Simulation summary

DD-RSH-CAM gives RbTlIn2Cl4 in P2/m a calculated band gap of 3.70 eV.
HSE predicts that rhombohedral Al2Ga2BSb5 in #160 has a calculated band gap of 0.00 eV.
HISS predicts that tetragonal Ag3LiY2Ba2 in #107 has a calculated band gap of 0.00 eV.
HSE03 predicts that cubic Ge5Si3 in #215 has a calculated band gap of 0.88 eV.
Hartree-Fock gives Pb3PtS7Te in R3m (on the lattice of Sn3PtS7Te) a calculated band gap of 6.04 eV.
HSE predicts that hexagonal AlCu2Ca in #194 has a calculated band gap of 0.00 eV.
DSH gives trigonal VMgCaI6 in #149 a calculated band gap of 5.47 eV.
HSE gives tetragonal RhCoZr2 in #123 a calculated band gap of 0.00 eV.
GGA-PBEsol predicts that rhombohedral Li2KAs in #166 has a calculated band gap of 0.43 eV.
AM05 gives quaternary Heusler SnNiCoMn ((001) biaxial strain, ε = +1%) a calculated band gap of 0.00 eV.
BEEF-vdW gives monoclinic Mo2WSSe5 in #8 a calculated band gap of 1.18 eV.
optB88-vdW predicts that orthorhombic BaO3 in #41 (under 7.5 GPa) has a calculated band gap of 2.42 eV.
HISS predicts that tetragonal HgCuAgGeSe4 in #82 has a calculated band gap of 0.94 eV.
HSE gives Na2Li2HfO4 in C2/m a calculated band gap of 4.90 eV.
GW (G0W0@r2SCAN) gives orthorhombic BiLi2Rb4Sb in #38 (uniaxial [001] strain of -3%) a calculated band gap of 1.41 eV.
rev-vdW-DF2 predicts that AgCN in P6mm has a calculated band gap of 1.56 eV.
HSE predicts that cubic AuCuDy2 in #225 (shear strain of +3% between the [110] and [001] directions) has a calculated band gap of 0.00 eV.
r2SCAN+D3(BJ)-ATM gives trigonal LiCsGeF6 in #149 a calculated band gap of 7.18 eV.
DD-r2SCANH gives cubic ZnO2 in #205 a calculated band gap of 5.78 eV. In experiments on ZnO2 (Pa-3), the band gap is 4.5 eV (nanostructure, optical measurement).
HSE predicts that BaCa3S4 in Cmmm (+1.5% shear strain between [001] and [100]) has a calculated band gap of 3.18 eV.
WC gives beta-NbNO a calculated band gap of 1.62 eV. Measurements on NbNO (P21/c) find an optical gap of 2.1 eV (at an unstated temperature, on a film).
HSE gives monoclinic Sn2Tl2S3 in #12 a calculated band gap of 0.58 eV.
DFT-LDA predicts that triclinic GaAgGeSeS3 in #1 (constrained to the NaGaGeSeS3 lattice) has a calculated band gap of 1.18 eV.
vdW-DF3-opt2 gives AlIn5P6 in P-31m a calculated band gap of 0.00 eV.
MS0 gives tetragonal IrHf2 in #123 a calculated band gap of 0.00 eV.
HSE predicts that Cu2Ga2SeS3 in C2 has a calculated band gap of 1.94 eV. In the lab, CuGaS1.5Se0.5 (alloy, I-42d) shows a band gap of 2.29 eV (experimental value quoted from Samanta).
TPSSh gives tetragonal AlBP2 in #115 (under 12 GPa) a calculated band gap of 0.93 eV.
r2SCAN+D3(BJ) gives monoclinic Bi2BaO4 in #12 a calculated band gap of 3.10 eV.
DD-PBE0 predicts that SiTe2 in Ibam has a calculated band gap of 1.25 eV.
optB86b-vdW predicts that trigonal WMoSe2Te2 in #156 has a calculated band gap of 0.55 eV.
HSE predicts that tetragonal Ga2NiRhBa in #119 has a calculated band gap of 0.00 eV.
HSE gives CdInPSe in R3m (-4.5% uniaxial strain along [0001]) a calculated band gap of 1.17 eV.